Task: estimate the rSCAN result for TaSr4SbN2O6 (Amm2, No. 38) (remark: doubtful: it includes the strain energy of another functional's geometry).
Answer: formation energy from the elements -2.42 eV/atom

Task: estimate the M06-SX result for HfGe2 (hafnium digermanide) (I4/mmm, No. 139).
Answer: density of states N(E) averaged over approximately EF ± 0.2 eV 0.468 states/eV per atom and average electron speed at the Fermi level 8.243 10⁵ m/s

Task: estimate the r²SCAN+rVV10 result for Ni2RuCdC (P4/mmm, No. 123).
Answer: density of states N(E) averaged over approximately EF ± 0.2 eV 0.359 states/eV per atom

Task: estimate the N12 result for Ru3V (I4/mmm, No. 139).
Answer: formation energy from the elements -0.04 eV/atom

Q: What does LDA give for AlMnNb (P6_3/mmc, No. 194) (remark: without LO-TO splitting)?
A: The highest Γ-point phonon frequency is 357 cm^-1.

Q: What does PET-OMat-S (machine-learned potential) give for CrMo2W2C5 (Amm2, No. 38) (biaxial ε∥ = -1.5%, (001) plane)?
A: The strain energy is 12.02 meV/atom and the average of the two in-plane principal stresses (tension taken as positive) is -13.05 GPa.

Task: estimate the rVV10 result for Pt2ZrS3Se3 (P3m1, No. 156).
Answer: K0 47 GPa

Q: What does HSE06 give for CuBS2 (P2_1, No. 4) (uniaxially strained by +1.5% along [001], zero transverse strain)?
A: The computed electronic band gap is 2.28 eV.
Experiment gives CuBS2 (I-42d) an optical gap of 3.61 eV (at an unstated temperature, by diffuse reflectance, on a powder).

Task: estimate the HSE06+D3 result for GeI3 (R-3, No. 148) (biaxial ε∥ = +1.5%, (10-10) plane).
Answer: computed lowest direct band-gap energy E_dir 3.010 eV, strain energy 0.371 meV/atom and average of the two in-plane principal stresses (tension taken as positive) 0.109 GPa

Q: What does r2SCAN give for SnZnCuAgTe4 (Aem2, No. 39)?
A: The V/N is 30.4 Å^3/atom.

Q: What does PET-OMat-S (machine-learned potential) give for Sn2Zn2SrLa (P-3m1, No. 164) (remark: without LO-TO splitting)?
A: The highest Γ-point phonon frequency is 187 cm^-1.

Task: estimate the PBEsol result for Co2ZrEr (Fm-3m, No. 225) (biaxial ε∥ = +3%, (110) plane) (remark: doubtful).
Answer: density of states N(E) averaged over approximately EF ± 0.2 eV 1.933 states/eV per atom, average electron speed at the Fermi level 1.308 10⁵ m/s, DOS spin polarization near EF -65.36 % and strain energy 15.21 meV/atom